Crystal & Space group & System & Functional & Remark & Result & experiment \\
\hline
MgCd4Hg3S8 & P3m1 & - & PET-MAD-S 1.6+D3(BJ) (machine-learned potential) & - & E_f -0.74 eV atom⁻¹ & - \\
orthorhombic PbSn3Se4 & Cmmm & - & vdW-DF3-opt2 & - & E_f -0.50 eV atom⁻¹ & - \\
rhombohedral perovskite LaAlO3 & - & -3% biaxial strain parallel to (0001) & HISS & - & computed Eg 5.66 eV & unstrained LaAlO3 (rhombohedral perovskite, R-3c): band gap = 5.5 eV (single crystal, 300 K, VUV optical absorption) \\
monoclinic Ni4AgSb & C2/m & - & r²SCAN+rVV10 & - & volume 12.9 A^3/atom & - \\
Lu2CCl2 & R-3m & - & optB88-vdW & - & volume 20.1 A^3/atom & - \\
orthorhombic RbLi2F3 & Immm & - & BLYP & - & computed direct band gap 7.063 eV & - \\
orthorhombic ordered Ga0.6In0.4P0.8Sb0.2 & Imm2 & using the Ga3In2As4Sb cell parameters & r²SCAN & - & lowest q = 0 optical phonon frequency ν_opt (minus sign if imaginary) 46.14 cm-1 & - \\
Li2LaBiTe4 & P2/m & - & r²SCAN & - & electron band mass 0.28 m_0 & - \\
orthorhombic Ti5Pb & Cmmm & - & HSE06 & - & E_f -0.07 eV atom⁻¹ & - \\
Y2Cu3Al & Cm & - & r²SCAN & - & E_f -0.34 eV atom⁻¹ & - \\
tetragonal ordered KAl0.5In0.5Te2 & I-42m & - & WC & - & lowest q = 0 optical phonon frequency ν_opt (minus sign if imaginary) 52.38 cm-1 & - \\
tetragonal MgSc2CSb & P4/mmm & - & r²SCAN & - & average DOS within approximately ±0.2 eV of the Fermi level 0.371 states/eV per atom; isotropically averaged Drude plasma energy 3.436 eV; Drude plasma frequency for light polarized in the basal plane 3.259 eV; c-axis unscreened plasma energy 3.764 eV; direction-averaged ρλ 20.08 10⁻¹⁶ Ω m²; bulk resistivity × MFP, basal plane 21.19 10⁻¹⁶ Ω m² & - \\
tetragonal MnGaGe & P4/nmm & -1.2% biaxial strain parallel to (100) & r²SCAN & without LO-TO splitting & top zone-centre optical mode 265 cm-1 & - \\
orthorhombic RhIn2 & Cmc2_1 & - & WC & - & average DOS within approximately ±0.2 eV of the Fermi level 0.448 states/eV per atom & - \\
monoclinic ordered Zn0.5Hg0.5Se & Cm & - & r²SCAN & - & electron band mass 0.04 m_0 & - \\
tetragonal ordered CdS0.5Te0.5 & P-4m2 & ε_[100] = +3.6%, uniaxial & PBEsol & - & computed direct band gap 0.388 eV & - \\